Simulation summary

* O2PdRh [R-3m], -2% uniaxial strain along [11-20]: PET-OMat-S (machine-learned potential) atomic volume 12 Å3/atom
* LaRu2Si2N [I4/mmm], -3% uniaxial strain along [110]: r2SCAN average transverse strain 0.910 %
* Ga6InP7 [Imm2], +2.4% biaxial strain in the (001) plane: B1WC calculated direct band gap 2.087 eV
* NScSnZr [P6_3mc]: PBEsol (remark: without LO-TO splitting) top zone-centre optical mode 509 cm-1
* F3OW [Cmcm]: rVV10 lowest optical-branch frequency at the BZ center (negative for an imaginary mode) 80.01 cm-1
* BaGa2Te4 [Cccm], on the lattice of SrGa2Te4: HSE06 average nearest-neighbor distance 2.745 Å, mean bond length between the Ba site and its 8 nearest neighbours 3.515 Å
* ordered Ge0.25Sn0.75O2 [Pmmm]: r2SCAN volumetric mass density 6.715 g/cm³, average nearest-neighbor distance 1.991 Å, cell parameter a 3.133 Å, lattice constant b 6.596 Å, c lattice constant 6.663 Å, mean bond length between the Ge site and its 6 nearest neighbours 1.964 Å
* ordered Sn0.2Ge0.7Si0.1 [Imm2]: GFN1-xTB (tight binding) atomic volume 25 Å3/atom
* AsGaIn3P3 [Pm], -2.25% biaxial strain in the (001) plane, other dimensions held: r2SCAN lowest optical-branch frequency at the BZ center (negative for an imaginary mode) 54.03 cm-1
* InLi2Mg [Fm-3m]: PBEsol mean density of states in a window of roughly ±0.2 eV centred on E_F 0.303 states/eV per atom, Fermi-surface average of v_F 9.999 10⁵ m/s, orientationally averaged unscreened plasma frequency 6.625 eV, directionally averaged resistivity–mean free path product 11.32 10⁻¹⁶ Ω m²
* HfS6SnZr [Cm], +2% biaxial strain in the (001) plane: r²SCAN+D3(BJ) atomic volume 24 Å3/atom
* C2HfTa2V [Pm]: r2SCAN ΔE_f -0.6 eV/atom
* calcium metagermanate perovskite [Pnma], +1% uniaxial strain along [001], other dimensions held: r²SCAN+D3(BJ) lowest optical-branch frequency at the BZ center (negative for an imaginary mode) 148.6 cm-1, average ε_∞ 4.078, orientationally averaged refractive index in the long-wavelength limit 2.019
* F6GaNb [R-3]: r2SCAN (remark: doubtful) CBM effective mass 6.12 m₀
* AuCa2Pd3 [R-3m]: r²SCAN+SOC mean density of states in a window of roughly ±0.2 eV centred on E_F 0.417 states/eV per atom
* NiSiTa [F-43m], at 15 GPa: r2SCAN mean density of states in a window of roughly ±0.2 eV centred on E_F 0.661 states/eV per atom, Fermi-surface average of v_F 4.176 10⁵ m/s, orientationally averaged unscreened plasma frequency 5.001 eV, directionally averaged resistivity–mean free path product 8.933 10⁻¹⁶ Ω m²
* MoS3SeTi [P3m1], +1.5% uniaxial strain along [11-20]: vdW-DF-cx mean density of states in a window of roughly ±0.2 eV centred on E_F 0.361 states/eV per atom, strain-induced change in total energy 2.055 meV atom⁻¹, uniaxial stress σ (positive in tension) 2.279 GPa
* GaHfScZn [F-43m]: WC mean density of states in a window of roughly ±0.2 eV centred on E_F 0.466 states/eV per atom, Fermi-surface average of v_F 3.207 10⁵ m/s
* Na2InGaSe4 [I-4], at 1 GPa: PBEsol (remark: doubtful: it relaxed to a cell whose proportions differ from the given one's by over 8%) atomic volume 27 Å3/atom
* GePb3Te8 [P422]: r²SCAN+SOC (remark: doubtful: it includes the strain energy of another functional's geometry) ΔE_f -0.1 eV/atom
* In2S3Sb2Se3 [R3m], +1% biaxial strain in the (0001) plane: rVV10 calculated direct band gap 0.927 eV
* ordered Ga0.5Al0.5N [P3m1], +2.4% biaxial strain in the (10-10) plane: r2SCAN atomic volume 11 Å3/atom
* BrI7O2Te2 [P1]: DD-r²SCANH calculated direct band gap 2.393 eV
* LaO6Sc3 [R-3], on the lattice of YSc3O6: mBJ calculated direct band gap 5.420 eV
* MgZrO3 [R3c]: PBEsol volumetric mass density 4.750 g/cm³, average nearest-neighbor distance 2.036 Å, cell parameter a 5.283 Å, c lattice constant 14.19 Å, mean bond length between the Mg site and its 6 nearest neighbours 2.123 Å
* HfTe [I4_1md]: r2SCAN atomic volume 24 Å3/atom
* BiGaTe3 [Cmc2_1]: rVV10 (remark: without LO-TO splitting) top zone-centre optical mode 206 cm-1
* ZnO (zinc(II) oxide), +4.5% shear strain between [1-100] and [11-20]: r2SCAN (remark: without LO-TO splitting) top zone-centre optical mode 543 cm-1; vs experiment: ZnO (P63mc): highest zone-centre phonon = 552 cm⁻¹ (the silent B1 mode, at 10 K, by inelastic neutron scattering, on a single crystal)
* Na4AgI5 [Immm]: HSE06 cell parameter a 4.528 Å, lattice constant b 6.431 Å, c lattice constant 22.66 Å, volumetric mass density 4.199 g/cm³, average nearest-neighbor distance 3.171 Å
* CsK2O8P2Sc [P-3m1], +1.2% uniaxial strain along [11-20]: HSE06 calculated energy gap 6.1 eV
* Al3AsGaP3 [P3m1]: r²SCAN+D3(BJ) static ε_r 10
* MgSn2 [C2/c], on the lattice of MgIn2: PBEsol average nearest-neighbor distance 3.123 Å, mean bond length between the Sn site and its 10 nearest neighbours 3.164 Å